First-principles data

crystal; space group; system; functional; remark; V/N [Å³/atom]; measured
CsHgBr3; Pm-3m, no. 221; -; LAK; -; 36.6; volume 38.42 Å³/atom (diffraction)
Au5Ag; P2/m, no. 10; -; DFT (PBEsol); -; 17.0; -
YGa2; P6/mmm, no. 191; -; vdW-DF-cx; -; 20.4; volume 21.10 Å³/atom (diffraction)
NiMn2SnO6; R3; -; MACE-MPA-0 (machine-learned potential); -; 11.1; -
GeSi5N8; R-3m, no. 166; -; GFN1-xTB (tight binding); -; 9.2; -
W4S3Te5; Pm, no. 6; -1% [010] uniaxial strain; r2SCAN+D3(BJ); -; 23.8; -
Rb2MgZnF6; P4/mmm, no. 123; -; PET-MAD-S 1.6+D3(BJ) (machine-learned potential); -; 13.4; -
CuZr; Cm, no. 8; +0.8% [100] uniaxial strain; EAM (force field); doubtful: it relaxed to a cell whose proportions differ from the given one's by over 8%; 18.2; -
TaNb3O8; C2/m, no. 12; at 5 GPa; DFT (PBEsol); -; 11.4; -
Sc3GaN4; P4/mmm, no. 123; -; DFT (PBEsol); -; 10.8; -
MgSiO3; C2/m, no. 12; +1.5% [010] uniaxial strain; DFT (PBEsol); -; 10.2; unstrained MgSiO3 (Pbca): volume 10.41 Å³/atom (diffraction)
HgZnTe2; P3m1, no. 156; -; MACE-MPA-0+D3(BJ) (machine-learned potential); -; 31.8; -